Simulation summary

compound & space group & case & method & remark & result & expt. \\
\hline
Mn2ZrWO8 & Cmmm & (100) surface, 9.7 Å film & GAM & not the ground state & maximum local spin moment 4.459 μB & - \\
Pb2Sn2Te3Se & Cm & - & rev-vdW-DF2 & doubtful: the cell and its end members may not have kept one structure & PbSnSe$_{2}$–PbSnTe$_{2}$ mixing energy (P21/m endmembers as reference) 41.04 meV atom⁻¹ & - \\
PtMnSe$_{4}$ & C2/m & isolated sheet, 1-layer & HSE06 & not the ground state & ionisation energy 5.55 eV & - \\
orthorhombic CuGeO$_{3}$ & - & substitutional H impurity at the O site (3-fold site), 1 of 18 replaced & LC-ωPBE & not the ground state; doubtful & calculated widest DOS gap near the Fermi level E$_{F}$ 5.524 eV & undoped CuGeO3 (Pmma): optical gap = 3.5 eV (roughly, at an unstated temperature, from the absorption edge) \\